DFT results

Crystal & Symmetry & System & Method & Remark & Result & lab value \\
\hline
HfTi3 & P4/mmm & shear strain of +6.75% between the [110] and [001] directions & AM05 & - & D(E) averaged from about 0.2 eV below to about 0.2 eV above E_F 1.664 states/eV per atom; strain-induced change in total energy 15.23 meV atom⁻¹; shear stress 3.950 GPa & - \\
CuO & P42/mmc & +4.5% (100) biaxial strain, out-of-plane dimension fixed & TPSS & - & D(E) averaged from about 0.2 eV below to about 0.2 eV above E_F 0.569 states/eV per atom; mean carrier speed at the Fermi energy 2.915 10⁵ m/s & - \\
Sr2HfFeO6 & Fm-3m & - & AM05 & - & net magnetic moment μ 0.20 μB/atom & - \\
GeSc2Te4 & I-4m2 & - & PBEsol & - & calculated minimum vertical band gap 0.147 eV & - \\
Ag2BiAsSnS6 & P312 & - & LDA & - & average volume per atom 20.6 Å^3/atom & - \\
MgScS2I & I-4m2 & (001) in-plane biaxial strain of +1.5% & BLYP & - & strain-induced change in total energy 1.831 meV atom⁻¹; ⟨σ_∥⟩ (tension positive) 0.719 GPa & - \\
spinel HgCr2S4 & - & uniaxial strain ∥ [001]: +1.5% & PBE & - & calculated band gap 0.00 eV & unstrained HgCr2S4 (Fd-3m): optical gap = 1.4 eV (optical absorption edge) \\
CaPbTi2O6 & P4mm & uniaxial strain ∥ [110]: -0.75% & MACE-MPA-0 (machine-learned potential) & - & average volume per atom 13.7 Å^3/atom & - \\
MgCdO2 & P3m1 & on the lattice of MgZnO2 & HSEsol & - & calculated minimum vertical band gap 2.335 eV & - \\
Zr2CN & P-3m1 & - & PBEsol & - & D(E) averaged from about 0.4 eV below to about 0.4 eV above E_F 0.233 states/eV per atom & - \\
In4P3Cl3 & P-1 & (001) in-plane biaxial strain of -2% & optB88-vdW & - & average volume per atom 25.0 Å^3/atom & - \\
MoPd3Si4 & Pm & at 8 GPa & r2SCAN+rVV10 & - & calculated band gap 0.00 eV & - \\
Hf2S3Se & - & two-dimensional (2D) nanosheet, +0.75% in-plane uniaxial strain perpendicular to the shortest lattice vector & PBE & - & minimum optical phonon frequency ω_min at the Γ point (imaginary modes negative) 51.34 1/cm & - \\
TaNbC2 & P-6 & +1.5% biaxial strain in the (0001) plane & LDA & - & a-axis length 5.308 Å; unit-cell edge length c 5.887 Å; D_calc 10.33 g cm⁻³; mean nearest-neighbour distance 2.146 Å; shortest Nb–neighbor distance in the first coordination shell 2.179 Å; largest Nb–ligand distance in the first coordination shell 2.202 Å & - \\
InGaTe2 & P4/ncc & - & SCAN & doubtful: it includes the strain energy of another functional's geometry & ΔE relative to P3m1 76.33 meV atom⁻¹ & - \\
GdPd2P2 & I4/mmm & - & r2SCAN & - & average volume per atom 16.6 Å^3/atom & - \\
Ag6InSn & Pmm2 & (100) in-plane biaxial strain of +1.5% & r2SCAN & - & D(E) averaged from about 0.2 eV below to about 0.2 eV above E_F 0.290 states/eV per atom & - \\
InGa2BN4 & P3m1 & - & PBEsol & - & ΔH_f -0.23 eV/atom & - \\
RuNi2Si6 & P-3m1 & - & AM05 & doubtful: it includes the strain energy of another functional's geometry & ΔH_f -0.42 eV/atom & - \\
PdNiSi2 & P21/m & (001) in-plane biaxial strain of +3% & PBE & - & a-axis length 5.582 Å; b-axis length 3.516 Å; unit-cell edge length c 5.731 Å; D_calc 6.534 g cm⁻³; mean nearest-neighbour distance 2.358 Å; shortest Pd–neighbor distance in the first coordination shell 2.455 Å & - \\
TaSi5C6 & P31m & - & PET-OMat-S (machine-learned potential) & - & minimum optical phonon frequency ω_min at the Γ point (imaginary modes negative) 177.5 1/cm & - \\
InSn & Pm-3m & - & AM05 & - & D(E) averaged from about 0.2 eV below to about 0.2 eV above E_F 0.506 states/eV per atom; mean carrier speed at the Fermi energy 13.52 10⁵ m/s; ΔE relative to C222 -26.93 meV atom⁻¹ & - \\
BaSrZrPbO6 & Pmmm & - & LDA & - & average volume per atom 14.5 Å^3/atom & - \\
Fe3NiB2 & Cmcm & -1% biaxial strain in the (001) plane & PET-OMat-S (machine-learned potential) & - & average volume per atom 8.9 Å^3/atom & - \\
Sr2NBr & R-3m & - & HSE06@PBE & - & calculated band gap 2.82 eV & - \\
CuPt-ordered In2PAs & R3m & - & PBE & doubtful: the gap is so narrow that the bands may be crossed or inverted & calculated minimum vertical band gap 0.082 eV & - \\
Cd2SSe & - & two-dimensional (2D) nanosheet & PBE & doubtful & ionization energy 4.73 eV & - \\
α-PbO2-type TiO2 & - & - & LDA & - & calculated band gap 2.60 eV & TiO2 (Pbcn): band gap = 3.18 eV (powder, nanostructure, valence-loss EELS and UV-VIS diffuse reflectance) \\
Pt2NBr & P-4m2 & - & PET-OMAD-S (machine-learned potential) & - & ΔH_f 0.44 eV/atom & - \\
Be3Cd4SeTe6 & Cm & - & PBE+D3 & - & ΔH_f -0.28 eV/atom & - \\
KCrH3 & Pm-3m & - & LDA & doubtful & D(E) averaged from about 0.2 eV below to about 0.2 eV above E_F 0.142 states/eV per atom; near-E_F spin polarization 57.11 % & - \\
Hf3Ti3C4 & P3m1 & under 4 GPa & r2SCAN & - & volume change -2.545 % & - \\